Computed values

With PBEsol, we obtain for intermetallic Mg3Pd3In [R-3m, no. 166] an average volume per atom of 17.9 Å3/atom.
Calculations on fcc platinum with AM05 yield an average volume per atom of 14.9 Å3/atom. Experimentally, it has a volume of 15.09 Å³/atom (diffraction).
Calculations on the cesium copper bismuth chloride CsCu2BiCl6 [R-3, no. 148] (pressurized to 1 GPa) with MACE-MPA-0+D3(BJ) (machine-learned potential) yield an average volume per atom of 31.0 Å3/atom.
Calculations on Ta4CN3 [Pmm2, no. 25] with r2SCAN yield an average volume per atom of 10.9 Å3/atom.
With SevenNet-l3i5 (machine-learned potential), we obtain for intermetallic TiPt5 [Cmmm, no. 65] an average volume per atom of 15.5 Å3/atom.
Calculations on TaNb3CN [Imm2, no. 44] with r2SCAN+SOC yield an average volume per atom of 13.9 Å3/atom.
With r2SCAN+D3(BJ)-ATM, we obtain for CaS2 (calcium disulfide) [C2/c, no. 15] an average volume per atom of 21.9 Å3/atom.
With rSCAN, we obtain for the indium rhodium silicide InRh2Si [P4/mmm, no. 123] an average volume per atom of 14.8 Å3/atom.